Crystal; Symmetry; Method; Remark; Result; lab value
RbCu2AgTeSe; Cm; DFT (r2SCAN); -; "reciprocal of the direction-averaged inverse hole effective mass 0.539 m₀; Γ-point frequency of the computational cell's topmost phonon branch 306.7 cm⁻¹; formation energy referenced to the P3m1 phases of RbCu3TeSe and RbAg3TeSe -5.912 meV per atom"; -
Cs2LiIrCl6; Fm-3m, cubic; DFT (PBEsol); -; "reciprocal of the direction-averaged inverse hole effective mass 2.342 m₀; modulus of rigidity (Hill average) 11.62 GPa; polycrystalline Young's modulus (Hill) 30.23 GPa; isotropic Poisson ratio (VRH) 0.301; longitudinal wave velocity of the polycrystalline aggregate 3.003 km/s"; -
MgZn3Te3Se; Amm2, orthorhombic; DFT (PBEsol); -; "reciprocal of the direction-averaged inverse hole effective mass 0.233 m₀; modulus of rigidity (Hill average) 19.46 GPa; polycrystalline Young's modulus (Hill) 51.38 GPa; Γ-point frequency of the computational cell's topmost phonon branch 297.2 cm⁻¹; isotropic Poisson ratio (VRH) 0.320; longitudinal wave velocity of the polycrystalline aggregate 3.799 km/s"; -
K2PF5; I4mm, tetragonal; r2SCAN+D3(BJ); doubtful; reciprocal of the direction-averaged inverse hole effective mass 4.366 m₀; -
InBNP; R3m, rhombohedral; SCAN+rVV10; doubtful: the gap is so narrow that the bands may be inverted; reciprocal of the direction-averaged inverse hole effective mass 0.241 m₀; -
Ba3MgO4; Cmmm, orthorhombic; DFT (PBEsol); -; reciprocal of the direction-averaged inverse hole effective mass 0.824 m₀; -
Mg5Cd3C4; P-43m, cubic; hybrid DFT (HSE06); -; "reciprocal of the direction-averaged inverse hole effective mass 0.474 m₀; Γ-point frequency of the computational cell's topmost phonon branch 490.0 cm⁻¹"; -
Be2Ge2P3Sb; C2, monoclinic; DFT (r2SCAN); -; reciprocal of the direction-averaged inverse hole effective mass 0.207 m₀; -
Ge2Sn4Se5Te; P3m1, trigonal; AK13; -; reciprocal of the direction-averaged inverse hole effective mass 1.533 m₀; -
defect chalcopyrite CdGa2S4; -; DFT-LDA; -; reciprocal of the direction-averaged inverse hole effective mass 0.414 m₀; hole mass 0.59 m_e (single crystal, 10 K, analysis of measured exciton spectra)
BaY2O4; Fd-3m; DFT (PBEsol); -; "reciprocal of the direction-averaged inverse hole effective mass 1.380 m₀; modulus of rigidity (Hill average) 34.02 GPa; polycrystalline Young's modulus (Hill) 92.73 GPa; elastic stiffness coefficient c11 139.9 GPa; elastic stiffness coefficient c12 99.09 GPa"; BaY2O4 (orthorhombic, Pnma): Young's modulus 108 GPa
La2TeH4; R-3m; AM05; -; reciprocal of the direction-averaged inverse hole effective mass 0.644 m₀; -
Li2InGaSe4; I-42m, tetragonal; r2SCAN+SOC; -; reciprocal of the direction-averaged inverse hole effective mass 0.462 m₀; -
MgAl2SeS2Te; P1, triclinic; DFT-LDA; doubtful; reciprocal of the direction-averaged inverse hole effective mass 0.974 m₀; -
BeZn5S3Te3; P3m1, trigonal; DFT (r2SCAN); -; reciprocal of the direction-averaged inverse hole effective mass 0.329 m₀; -
BeHgMg2Te4; R3m, rhombohedral; MN15-L; -; reciprocal of the direction-averaged inverse hole effective mass 0.269 m₀; -
ScAl4P5; I-4; HLE17; -; reciprocal of the direction-averaged inverse hole effective mass 0.967 m₀; -
Cd5S3Te2; I-4m2; LAK; -; reciprocal of the direction-averaged inverse hole effective mass 0.347 m₀; -
Li2BaTiO4; I-42m, tetragonal; DFT (PBEsol); -; "reciprocal of the direction-averaged inverse hole effective mass 1.279 m₀; modulus of rigidity (Hill average) 32.73 GPa; polycrystalline Young's modulus (Hill) 86.48 GPa; elastic stiffness coefficient c11 141.6 GPa; elastic stiffness coefficient c12 64.16 GPa"; -
Sr2ScNbO6; C2/m; AM05; doubtful; reciprocal of the direction-averaged inverse hole effective mass 2.140 m₀; -
CsZn4P2As; P4/mmm, tetragonal; DFT (r2SCAN); -; reciprocal of the direction-averaged inverse hole effective mass 0.334 m₀; -
LiBaSeH; P4/nmm, tetragonal; DFT-LDA; -; reciprocal of the direction-averaged inverse hole effective mass 0.451 m₀; -
Cd2Zn2SeS3; C2; DFT (r2SCAN); -; reciprocal of the direction-averaged inverse hole effective mass 0.378 m₀; -
Rb2LaBiTeS3; Pm, monoclinic; DFT-LDA; doubtful; reciprocal of the direction-averaged inverse hole effective mass 1.103 m₀; -